First-principles data

MgCd5S2Te4 in P3m1, at 1.5 gigapascals by PET-OMAD-S (machine-learned potential) (remark: without LO-TO splitting) -> highest optical phonon frequency at Γ 364 cm-1
Ca2AlF8 in C2/m, +1.5% shear strain between [100] and [010] by SevenNet-0 (machine-learned potential) (remark: without LO-TO splitting) -> highest optical phonon frequency at Γ 543 cm-1
Cd2Be3S2Te3 in R3m by r2SCAN meta-GGA (remark: without LO-TO splitting) -> highest optical phonon frequency at Γ 517 cm-1
Ti3TaSn2 in P-3m1 by DFT (PBEsol) (remark: without LO-TO splitting) -> highest optical phonon frequency at Γ 276 cm-1
SrTiPt2In in I-4m2, on the lattice of SrTiPt2Al by DFT (PBEsol) (remark: without LO-TO splitting) -> highest optical phonon frequency at Γ 240 cm-1
VMoPd in P4/nmm by r2SCAN meta-GGA (remark: without LO-TO splitting) -> highest optical phonon frequency at Γ 265 cm-1
LiFePb2O6 in R3 by DFT (PBEsol) (remark: without LO-TO splitting) -> highest optical phonon frequency at Γ 589 cm-1
Ti2GaGe3 in Amm2, +1.6% (001) biaxial strain by PET-OMAD-S (machine-learned potential) (remark: without LO-TO splitting) -> highest optical phonon frequency at Γ 268 cm-1
Mn7Pd in Im-3m by HSEsol (remark: without LO-TO splitting) -> highest optical phonon frequency at Γ 250 cm-1
Be2Zn3Se4Te in R3m by HSE06 hybrid DFT (remark: without LO-TO splitting) -> highest optical phonon frequency at Γ 544 cm-1
wolframite-type NiMoO4 in P2/c, -2% (001) biaxial strain by HSE06 hybrid DFT (remark: not the ground state; without LO-TO splitting) -> highest optical phonon frequency at Γ 913 cm-1 [lab value: unstrained NiMoO4 (P2/c): highest zone-centre phonon 852 cm⁻¹ (polycrystal, 295 K, Raman spectroscopy)]
HfScZn2 in Fm-3m by r2SCAN meta-GGA (remark: without LO-TO splitting) -> highest optical phonon frequency at Γ 230 cm-1
CsYSeTe in R3m, using the CsAcSeTe cell parameters by DFT (PBEsol) (remark: without LO-TO splitting) -> highest optical phonon frequency at Γ 154 cm-1
NbOCl2Br in C2/m, at 8 gigapascals by rVV10 (remark: without LO-TO splitting) -> highest optical phonon frequency at Γ 451 cm-1
I3F in Cmc21 by PET-MAD-S 1.6+D3(BJ) (machine-learned potential) (remark: without LO-TO splitting) -> highest optical phonon frequency at Γ 405 cm-1
LaSbO4 in I41/a by HSE06 hybrid DFT (remark: without LO-TO splitting) -> highest optical phonon frequency at Γ 756 cm-1
CoNiSn4 in R-3m by DFT (PBEsol) (remark: without LO-TO splitting) -> highest optical phonon frequency at Γ 202 cm-1
HfPtPdZn in I-4m2 by PET-OMAD-S (machine-learned potential) (remark: without LO-TO splitting) -> highest optical phonon frequency at Γ 182 cm-1
MgIn2HfO6 in R3 by DFT (PBEsol) (remark: without LO-TO splitting) -> highest optical phonon frequency at Γ 654 cm-1
Sc4AlN5 in Immm by r2SCAN meta-GGA (remark: without LO-TO splitting) -> highest optical phonon frequency at Γ 710 cm-1
Zr2GaBi3 in P-4m2 by DFT (PBEsol) (remark: without LO-TO splitting) -> highest optical phonon frequency at Γ 180 cm-1
Ga5N3P2 in R3m by r2SCAN meta-GGA (remark: without LO-TO splitting) -> highest optical phonon frequency at Γ 655 cm-1
ZrPt3S8 in P-3m1 by HSE06+D3(BJ) (remark: without LO-TO splitting) -> highest optical phonon frequency at Γ 364 cm-1
HfTi2InB in P4/mmm by HSE06 hybrid DFT (remark: without LO-TO splitting) -> highest optical phonon frequency at Γ 695 cm-1
Rh3CuAl4 in P4/mmm by DFT (PBEsol) (remark: without LO-TO splitting) -> highest optical phonon frequency at Γ 400 cm-1
CsKTiF6 in P312, using the CsKZrF6 cell parameters by DFT (PBEsol) (remark: without LO-TO splitting) -> highest optical phonon frequency at Γ 568 cm-1
Cs3RbNa2As2 in P3m1, using the Cs3RbNa2P2 cell parameters by DFT (PBEsol) (remark: without LO-TO splitting) -> highest optical phonon frequency at Γ 172 cm-1
HfTi2N2 in Immm, at 2.5 gigapascals by HISS (remark: without LO-TO splitting) -> highest optical phonon frequency at Γ 654 cm-1
Cd2Hg2ZnS5 in R3m, -0.75% biaxial strain in the (0001) plane by HSE06 hybrid DFT (remark: without LO-TO splitting) -> highest optical phonon frequency at Γ 325 cm-1
SrPbF6 in R-3, using the SrSnF6 cell parameters by SevenNet-l3i5 (machine-learned potential) (remark: without LO-TO splitting) -> highest optical phonon frequency at Γ 496 cm-1
CsAgS in P63/mmc by PBEsol+D3(BJ) (remark: without LO-TO splitting) -> highest optical phonon frequency at Γ 238 cm-1
BaTiIrGa in F-43m by r2SCAN meta-GGA (remark: without LO-TO splitting) -> highest optical phonon frequency at Γ 177 cm-1